First-principles data

A two-dimensional structure of ordered InSe0.5S0.5 (strained +0.5% along both in-plane axes) was studied in PBE+D4 (remark: doubtful), where its ionization potential equals 6.06 eV. Sb4S3Se3 (P2/m) was studied in B3LYP, where its calculated lowest direct band-gap energy E_dir equals 0.908 eV. In the lab, Sb4S3Se3 (alloy, Pnma) shows a band gap of 1.33 eV (nanostructure, optical absorption). Sr2ZrTiO6 (Amm2) was studied in DFT (PBEsol) (remark: doubtful), where its static dielectric constant equals 73.6. Ga6SbBi5 (Pmm2) (+2.4% uniaxial strain along [100]) was studied in DFT-LDA, where its DOS near E_F (about ±0.4 eV) equals 0.110 states/eV per atom. Ag5In3Sb4 (Pmm2) (+0.8% biaxial strain in the (001) plane) was studied in DFT (PBEsol), where its distance from Ag to its farthest first-shell neighbor equals 3.378 angstrom and its out-of-plane strain normal to (001) equals -1.165 %. Within DFT (PBE), AgSbSeTe (P3m1) (biaxially strained by +2% in the (0001) plane) is found to have an a-axis length of 4.320 angstrom, a lattice parameter c of 6.783 angstrom, a crystallographic density D_x of 6.607 g/cm³, a mean nearest-neighbour distance of 2.974 angstrom, a shortest center-to-vertex distance in the Se coordination polyhedron of 2.950 angstrom and a distance from Se to its farthest first-shell neighbor of 2.980 angstrom. Within DFT (PBE), Ge3Si13 (Cm) (-2% uniaxial strain along [100]) is found to have a distance from Si to its farthest first-shell neighbor of 2.423 angstrom and a mean transverse strain ε_trans of 0.352 %. ilmenite-type ZnSiO3 (R-3) (+0.75% uniaxial strain along [1-100]) was studied in rigid-ion Morse (force field), where its E_strain equals 0.331 meV atom⁻¹ and its uniaxial stress (+ tensile, − compressive) equals 1.543 GPa. Within DFT (PBE), antifluorite lithium sulfide is found to have a calculated lowest direct band-gap energy E_dir of 4.232 eV. TiGe3O8 (Immm) (on the lattice of TiSi3O8) was studied in DFT (PBEsol) (remark: doubtful), where its CBM effective mass equals 1.37 m₀. ordered GaTe0.5Se0.5 (R3m) (biaxially strained by -2% in the (0001) plane) was studied in PBE+D3(BJ), where its E_strain equals 6.903 meV atom⁻¹ and its average in-plane normal stress (+ tensile, − compressive) equals -2.012 GPa. SnC2Si9 (P3) (+2% biaxial strain in the (0001) plane) was studied in PET-OMAD-S (machine-learned potential), where its volume equals 17.5 Å3/atom. In3PAs2 (P3m1) was studied in DFT (PBEsol), where its formation energy per atom equals -0.19 eV atom⁻¹. Within DFT (r2SCAN), VNiAuF6 (P42nm) is found to have a magnetic moment of 0.44 Bohr magnetons per atom. B20 CoSi (P213) (+1% uniaxial strain along [001]) was studied in MACE-MPA-0 (machine-learned potential), where its volume equals 10.8 Å3/atom. Within MACE-MPA-0 (machine-learned potential), Co8Nb3Ti (P-4m2) (biaxially strained by -1% in the (001) plane) is found to have an E_strain of 2.078 meV atom⁻¹ and an average in-plane normal stress (+ tensile, − compressive) of -2.657 GPa.